Computed values

Crystal  Symmetry  System  Functional  Remark  Electron affinity [eV]  experiment
Cd2MgS3  -  (10-10)-oriented slab, approx. thickness: 10 Å, orientation: {211} (parent cubic basis), substitution: Mn for outermost Cd  r2SCAN  -  4.1  -
Zn3Cd2SSe4  C2  (100) surface plane, 9.1 Å thick  r2SCAN  -  4.2  -
Ag2CaSiSe4  I222  (100) surface plane, 10.6 Å thick  PBEsol  -  4.3  -
germanium monosulfide  P63mc  atomically thin sheet, 3 monolayers  LDA  doubtful: the smearing may have much effect on the result  5.4  GeS (Pnma): electron affinity 4.11 eV (photoemission ionisation energy minus band gap)
AlGaS3  Pnma  (010) surface plane, 7.1 Å thick  SCAN  -  3.8  -
AlSr2GeP  P21/m  (010) surface plane, 16.9 Å thick  HSE06  -  2.8  -
magnesium hexafluorostannate  R-3  (11-20) surface plane, 5.3 Å thick  HSE06  -  3.9  -
cadmium iodide  R-3m  atomically thin sheet, 2 monolayers  r2SCAN+D3(BJ)-ATM  -  3.8  -